{"compound": "CaH4ZnO4", "system": "atomically thin sheet", "method": "HSE06@PBE", "CBM depth below vacuum [eV]": 1.27}
{"compound": "marcasite-type RuAs2", "space_group": "Pnnm", "system": "at 4 GPa", "method": "DFT-PBEsol", "cell volume per atom [Å^3/atom]": 16.2, "lab value": "RuAs2 (Pnnm) at ambient pressure: volume = 16.61 Å³/atom (diffraction)"}
{"compound": "cubic Sn2Cu", "space_group": "Fm-3m, cubic", "method": "DFT-PBEsol", "longitudinal acoustic velocity (polycrystalline average) [km s⁻¹]": 3.431, "S-wave velocity of the polycrystalline material [km s⁻¹]": 1.281, "Debye temperature from elastic constants [K]": 155.0}
{"compound": "wurtzite AlN", "space_group": "P63mc", "method": "DFT-PBEsol", "min. optical phonon freq. at Γ (imag. as negative) [cm-1]": 235.6, "relative permittivity εr (electronic contribution, averaged over directions)": 4.563, "static refractive index n(0) averaged over directions": 2.136, "refractive index difference ne − no": 0.054, "lab value": "electronic permittivity = 4.6, refractive index = 2.15 (infrared)"}
{"compound": "hexagonal MoSiC2", "space_group": "P63mc, hexagonal", "system": "-2% biaxial strain parallel to (0001)", "method": "DFT-PBE", "remark": "without LO-TO splitting", "highest optical phonon frequency at Γ [cm-1]": 810}
{"compound": "TaNb2PO10", "space_group": "P-4", "method": "DFT-PBEsol", "remark": "doubtful", "hole effective mass (harmonic mean over directions) [mₑ]": 2.093}
{"compound": "monoclinic Cd2MnFeF10", "space_group": "P21/c, monoclinic", "method": "PBE+U", "ΔEf [eV/atom]": -2.62}
{"compound": "tetragonal Nb2CN", "space_group": "I4/mmm, tetragonal", "method": "PET-OMAD-S (machine-learned potential)", "total energy with respect to the P4/nmm-ordered phase [meV per atom]": 0.823}